Computed values

1. Y2InAlN4 (space group P3m1, no. 156): LDA average volume per atom 14.9 Å^3/atom
2. HgI2 (space group Cmc21, no. 36), at 1 GPa: r²SCAN+D3(BJ) average volume per atom 37.1 Å^3/atom; vs measured: HgI2 (Cmc21) at ambient pressure: volume 40.75 Å³/atom (diffraction)
3. AgK2Rb2F5 (space group C2/m, no. 12): GGA-PBEsol average volume per atom 18.9 Å^3/atom
4. Ba2ScO3F (space group P4/nmm, no. 129): SG4 average volume per atom 16.4 Å^3/atom
5. Ti4Ta4SiGe3 (space group Amm2, no. 38), -1.2% biaxial strain parallel to (100): HSE average volume per atom 16.5 Å^3/atom
6. NaO (space group P-6m2, no. 187): r²SCAN average volume per atom 12.5 Å^3/atom; vs measured: NaO (P-62m): volume 12.40 Å³/atom (diffraction)
7. Ag2B2TeS2Se (space group C2, no. 5), +3.6% biaxial strain parallel to (001): r²SCAN average volume per atom 19.2 Å^3/atom
8. geikielite (MgTiO3) (space group R-3): CHGNet 0.3.0 (machine-learned potential) average volume per atom 10.5 Å^3/atom; vs measured: volume 10.26 Å³/atom (diffraction)
9. Sr2InTaO6 (space group Fm-3m): r²SCAN average volume per atom 13.7 Å^3/atom; vs measured: volume 13.84 Å³/atom (diffraction)
10. Ga3AlBi3N (space group Pmm2): HSE average volume per atom 23.9 Å^3/atom
11. PdSnIn2 (space group Cmmm, no. 65): r²SCAN+SOC average volume per atom 25.2 Å^3/atom
12. TaNbMoSi6 (space group P2, no. 3): BEEF-vdW average volume per atom 14.3 Å^3/atom
13. Ga3AlN3Sb (space group Cm, no. 8), +2.4% biaxial strain parallel to (001): BEEF-vdW average volume per atom 15.5 Å^3/atom
14. NbPt2 (space group P6/mmm, no. 191), at 12 GPa: HSE average volume per atom 15.3 Å^3/atom; vs measured: NbPt2 (Immm) at ambient pressure: volume 15.60 Å³/atom (diffraction)
15. In2GaAlAs4 (space group P3m1): TM average volume per atom 25.2 Å^3/atom
16. Ba2LaTaO6 (space group C2/m, no. 12), at 5 GPa: HSE average volume per atom 15.5 Å^3/atom